crystal; symmetry; case; method; result; experiment
GaIn₂N₃; Cmc2₁, No. 36; -; r²SCAN; "shear modulus G 72 GPa; Young's modulus (Y) 187 GPa"; -
NaLi2Sr8Cu2Si4Cl5; R-3m; -; r2SCAN+rVV10; K0 35 GPa; -
Li2CdGeO4; Pc; -; r²SCAN; volume per atom 11.8 Å³/atom; Li2CdGeO4 (Pmn21): volume 11.65 Å³/atom (diffraction)
HgMo2Te4; P-3m1; -; the study of doping limits (r2SCAN+rVV10, against HSE06's band edges); n-type dopability limit below the conduction-band minimum (CBM) -0.59 eV; -
Mo₃Ta₄TiTe; P4/nmm, No. 129; -; rev-vdW-DF2; volume per atom 17.8 Å³/atom; -
In3SnTe3I2; P3m1; -; HSE06; "calculated smallest valence-to-conduction band separation at the same k-point 1.26 eV; bandgap calculated with spin–orbit coupling (SOC) 1.11 eV"; -
CdCuAgSiSe₄; I4̄, No. 82; -; r²SCAN; volume per atom 23.9 Å³/atom; -
PdIrNi₆; Fm3̄m, No. 225; -; r²SCAN; "shear modulus G 96 GPa; Young's modulus (Y) 250 GPa"; -
W3SeS5; Cmc21; -; the study of doping limits (r2SCAN+rVV10, against HSE06's band edges); "Fermi-level limit for hole doping, measured upward from the top of the valence band -2.01 eV; n-type dopability limit below the conduction-band minimum (CBM) -1.08 eV"; -
Hf₃N; P6₃22, No. 182; -; r²SCAN; volume per atom 17.4 Å³/atom; -
Zn₂Pt; Cmmm, No. 65; -; r2SCAN+rVV10; K0 167 GPa; -
CaO₂; P4₂/mnm, No. 136; -; r²SCAN; ΔHf -2.02 eV/atom; CaO2 (I4/mmm): formation enthalpy -654.82 kJ/mol (298 K)
SrO2; C2/c; -; r2SCAN0; volume per atom 14.4 Å³/atom; SrO2 (I4/mmm): volume 13.76 Å³/atom (diffraction)
PdCaO₂; P4/mmm, No. 123; -; r²SCAN; "calculated density 5.85 g/cm^3; energy relative to the most stable decomposition products 165 meV atom⁻¹; cohesive energy 4.77 eV/atom"; -
CuInC₂O₆; R3̄, No. 148; -; HSE06; calculated energy band gap 2.63 eV; -
Cs3Ag2H4Br4F5; P-42m; (101) surface; r2SCAN+rVV10; surface energy γ 0.24 J/m^2; -